DFT results

PdKO6Br in P312, trigonal / DFT (LDA) (remark: without LO-TO splitting) / maximum zone-center phonon frequency (no LO-TO splitting): 672 cm-1
Sr2AsI in R-3m, rhombohedral, under uniaxial strain of +3% in the [1-100] direction / CHGNet 0.3.0+D3(BJ) (machine-learned potential) (remark: without LO-TO splitting) / maximum zone-center phonon frequency (no LO-TO splitting): 133 cm-1
AgSnSb in F-43m, +2.25% uniaxial strain along [001] / DFT (PBEsol) (remark: without LO-TO splitting) / maximum zone-center phonon frequency (no LO-TO splitting): 113 cm-1
SnZnAgSc in Pmmm, orthorhombic / DFT (PBEsol) (remark: without LO-TO splitting) / maximum zone-center phonon frequency (no LO-TO splitting): 245 cm-1
CuMoCo in P4/nmm, tetragonal, in the unit cell of TiMoCu / PET-OMat-S (machine-learned potential) (remark: without LO-TO splitting) / maximum zone-center phonon frequency (no LO-TO splitting): 185 cm-1
Nb5Mo in Cmmm, -3.6% uniaxial strain along [010] / DFT (r2SCAN) (remark: without LO-TO splitting) / maximum zone-center phonon frequency (no LO-TO splitting): 237 cm-1
Zn5S3SeTe in R3m, +1.5% biaxial strain in the (10-10) plane / DFT (r2SCAN) (remark: without LO-TO splitting) / maximum zone-center phonon frequency (no LO-TO splitting): 325 cm-1
Ba2MgO2I2 in I4/mmm / DFT (r2SCAN) (remark: without LO-TO splitting) / maximum zone-center phonon frequency (no LO-TO splitting): 404 cm-1
TlSbTeO6 in P312, trigonal, (0001) biaxial strain, ε = -1% / DFT (PBEsol) (remark: without LO-TO splitting) / maximum zone-center phonon frequency (no LO-TO splitting): 657 cm-1
HfPt2Te6 in R-3 / rVV10 (remark: without LO-TO splitting) / maximum zone-center phonon frequency (no LO-TO splitting): 158 cm-1
Na2KAsO4 in I-42m, tetragonal / PET-OMAD-S (machine-learned potential) (remark: without LO-TO splitting) / maximum zone-center phonon frequency (no LO-TO splitting): 769 cm-1
SnZn2O4 in Cmmm, orthorhombic / DFT (r2SCAN) (remark: without LO-TO splitting) / maximum zone-center phonon frequency (no LO-TO splitting): 660 cm-1 [experiment: SnZn2O4 (inverse spinel, Fd-3m): highest zone-centre phonon 667 cm⁻¹ (ceramic, 300 K, Raman spectroscopy)]
open-framework Si (Si24) in Cmcm, orthorhombic, (010) biaxial strain, ε = +0.5% / GFN1-xTB (tight binding) (remark: without LO-TO splitting) / maximum zone-center phonon frequency (no LO-TO splitting): 472 cm-1 [experiment: unstrained Si (diamond, Fd-3m): highest zone-centre phonon 520.2 cm⁻¹ (single crystal, 298 K, Raman scattering)]
SnGeSiN4 in Imma, orthorhombic / PET-OMat-S (machine-learned potential) (remark: without LO-TO splitting) / maximum zone-center phonon frequency (no LO-TO splitting): 784 cm-1
In4ZnN4S in R3m, rhombohedral, (0001) biaxial strain, ε = +2% / DFT (r2SCAN) (remark: without LO-TO splitting) / maximum zone-center phonon frequency (no LO-TO splitting): 583 cm-1
Ga4CN2O in I-42m, tetragonal, in the unit cell of Al4CN2O / r2SCAN+D4 (remark: without LO-TO splitting) / maximum zone-center phonon frequency (no LO-TO splitting): 866 cm-1
Z-phase CrNbN, +2% [001] uniaxial strain, lateral dimensions fixed / DFT (r2SCAN) (remark: without LO-TO splitting) / maximum zone-center phonon frequency (no LO-TO splitting): 560 cm-1
Zn3CdS3Se in R3m, rhombohedral, [0001], [11-20] shear strain component = +1.5% / Stillinger-Weber (force field) (remark: without LO-TO splitting) / maximum zone-center phonon frequency (no LO-TO splitting): 455 cm-1
Hg4MgSTe4 in Imm2, orthorhombic, under uniaxial strain of -3% in the [001] direction / MACE-MPA-0 (machine-learned potential) (remark: without LO-TO splitting) / maximum zone-center phonon frequency (no LO-TO splitting): 256 cm-1
stannite SnCdCu2S4, under uniaxial strain of -1.2% in the [001] direction / DFT (PBEsol) (remark: without LO-TO splitting) / maximum zone-center phonon frequency (no LO-TO splitting): 340 cm-1
ZnHfN2 in I41/amd / PET-OMat-S (machine-learned potential) (remark: without LO-TO splitting) / maximum zone-center phonon frequency (no LO-TO splitting): 563 cm-1
Zn3AgRh2 in Cmmm, orthorhombic / BEEF-vdW (remark: without LO-TO splitting) / maximum zone-center phonon frequency (no LO-TO splitting): 214 cm-1
BiTlSe2 in R3m, rhombohedral / HISS (remark: without LO-TO splitting) / maximum zone-center phonon frequency (no LO-TO splitting): 159 cm-1
RhMg2 in C2/c, monoclinic / PET-OMAD-S (machine-learned potential) (remark: without LO-TO splitting) / maximum zone-center phonon frequency (no LO-TO splitting): 381 cm-1